Simulation summary

| Formula | Space group | Case | Theory | Remark | Result | expt. |
|---|---|---|---|---|---|---|
| trigonal Ir2BiO6 | P-31m | neutral Bi self-interstitial, 27-site supercell | DFT-r2SCAN | not the ground state | maximum displacement of a host atom from its unrelaxed position 0.655 Å | - |
| orthorhombic TaMo2ReSe8 | Pmm2 | - | HSE06+D3(BJ) | - | average volume per atom 18.7 Å^3/atom | - |
| tetragonal YCo2Ge2 | P4/nmm | (100) surface plane, thickness t = 8.0 Å | r2SCAN+rVV10 | - | N(E) within ~0.2 eV of E_F 0.648 states/eV per atom | - |
| cubic Ir2ZnAl | Fm-3m | (110) surface plane, thickness t = 6.3 Å | optB88-vdW | - | electron work function 4.95 eV | - |
| tetragonal NaBeP | P4/nmm | - | DFT-HSE06 | - | formation energy from the elements -0.53 eV/atom | - |
| trigonal Au3Ag7In2 | P3m1 | neutral Au self-interstitial, relative to the pure elements, supercell of 48 atoms | PET-MAD-S 1.6 (machine-learned potential) | doubtful: the cell, or its vacuum, may be too small for this result | ΔE_f 1.36 eV | - |
| rhombohedral Ba2AuP | R3m | (11-20) surface plane, thickness t = 11.4 Å | DFT-HSE06 | - | ionization potential (IP) 3.04 eV | - |
| Föppl-structure dilithium peroxide | - | substitutional Pb impurity at the Li site (site 1 of 2), on 1 of 36 sublattice sites | DFT-HSE06 | - | calculated maximum gap around the Fermi energy 2.553 eV; total spin moment per cell 1 μB; maximum atom-resolved spin moment 0.085 μB | undoped LiO (P63/mmc): optical gap = 3.0 eV (powder, 295 K, UV/Vis diffuse reflectance) |